First-principles data

HSE06 hybrid DFT run on VMo6 in R-3m, no. 166 finished: density of states within about 0.2 eV of the Fermi energy = 0.401 states/eV per atom
HSE06 hybrid DFT run on HMgOF in Pmn2_1, no. 31 (remark: doubtful: it includes the strain energy of another functional's geometry) finished: enthalpy of formation = -2.53 eV per atom
DFT (PBEsol) run on ordered Ge0.1875Si0.8125 in Pmm2, no. 25, neutral silicon monovacancy (site 9 of 9), 32-atom supercell finished: average outward movement of the atoms coordinating the defect site = -0.198 Å, largest displacement of a host atom = 0.388 Å
HSE06 hybrid DFT run on SrZnO2 in Cmcm, no. 63 finished: cell volume per atom = 13.8 Å3/atom; vs experimental value: SrZnO2 (Pnma): volume 13.90 Å³/atom (diffraction)
r2SCAN-L run on IrCu2 in P-3m1, no. 164 finished: computed bandgap energy = 0.00 eV
MACE-MPA-0 (machine-learned potential) run on TaWMo2Se8 in P-6m2, Bi substituting for Mo, 1 in 6 (remark: doubtful: it includes the strain energy of another functional's geometry) finished: substitution energy = 4.44 eV
r2SCAN+SOC run on TiTa3Mo4 in P4/mmm, no. 123, niobium-for-tantalum substitution (site 2 of 3), 1 out of 12 finished: density of states within about 0.4 eV of the Fermi energy = 0.983 states/eV per atom
DFT-LDA run on NbVMo6 in Amm2, no. 38, hafnium-for-niobium substitution, 1 out of 4 finished: density of states within about 0.4 eV of the Fermi energy = 0.565 states/eV per atom
r2SCAN meta-GGA run on ordered Mg0.4Zn0.6Se0.4Te0.6 in Cm, no. 8, indium-for-zinc substitution (site 1 of 3), 1 out of 9 (remark: doubtful: the moment doesn't fit the electron count, so bands are partly filled on this k-mesh) finished: computed widest gap in the density of states around EF = 1.028 eV, computed gap between the highest occupied and lowest unoccupied levels = 0.000 eV
r2SCAN+D3(BJ) run on HfPt4S4Se6 in Cm, no. 8, ultrathin sheet, N = 2 layers finished: directional harmonic mean hole mass ⟨1/mh*⟩⁻¹ = 0.291 m_0
OFR2 run on La2Ir3PdAl4 in P-4m2, no. 115, neutral palladium-on-lanthanum antisite, 40-atom cell, μi = μi(pure element) (remark: doubtful: it includes the strain energy of another functional's geometry) finished: defect formation energy = 2.79 eV
rSCAN run on ordered AlP0.5As0.5 in I-42d, no. 122 (remark: doubtful) finished: electron effective mass = 0.32 m_0
DFT (PBEsol) run on Y2ScGe2 in P4/mbm, no. 127 finished: enthalpy of formation = -0.91 eV per atom
r2SCAN+D3(BJ) run on BaNbP2O8 in C2/m, no. 12, chlorine-for-oxygen substitution (site 2 of 3), 1 out of 24 (remark: doubtful: the average over energy may be far from the value at the Fermi level itself, and can even change the other way) finished: density of states within about 0.4 eV of the Fermi energy = 0.474 states/eV per atom
TASK run on BaAg2HfSe4 in I222, no. 23, (010) surface, slab thickness = 11.4 Å finished: CBM depth below vacuum = 3.37 eV
r2SCAN+D3(BJ) run on CaPdCuZn in R3m, no. 160, (11-20) surface, slab thickness = 4.3 Å finished: specific surface energy = 1.30 J/m2
PET-MAD-S 1.6+D3(BJ) (machine-learned potential) run on BeCd2SeTe2 in Imm2, no. 44, (100) surface, slab thickness = 8.4 Å finished: specific surface energy = 0.33 J/m2
MACE-MPA-0 (machine-learned potential) run on ordered Cs0.5Rb0.5VN2 in F-43m, no. 216 finished: enthalpy of formation = -0.77 eV per atom
MS-PBEl run on Ti3In in Pmmn, no. 59, (100) surface, slab thickness = 11.8 Å finished: work function φ = 4.20 eV
PET-OMat-S (machine-learned potential) run on ScAu8Ga2 in C2/m, no. 12, (001) surface, slab thickness = 19.4 Å finished: specific surface energy = 0.69 J/m2
DFT (PBEsol) run on Co8Si in I4/mmm, no. 139, (110) surface, slab thickness = 20.8 Å finished: work function φ = 4.88 eV
r2SCAN+SOC run on Au6Ag5Ge in Immm, (001) surface, 18.3 Å film (remark: doubtful: it includes the strain energy of another functional's geometry) finished: specific surface energy = 1.07 J/m2
PET-OMat-S (machine-learned potential) run on ordered In0.5Al0.5S in Ima2, no. 46, zinc-for-aluminum substitution, 1 out of 8 finished: substitution energy = 1.25 eV
r2SCAN+SOC run on In5NAs3Sb in R3m, no. 160, (11-20) surface, slab thickness = 6.3 Å finished: ionization energy = 5.06 eV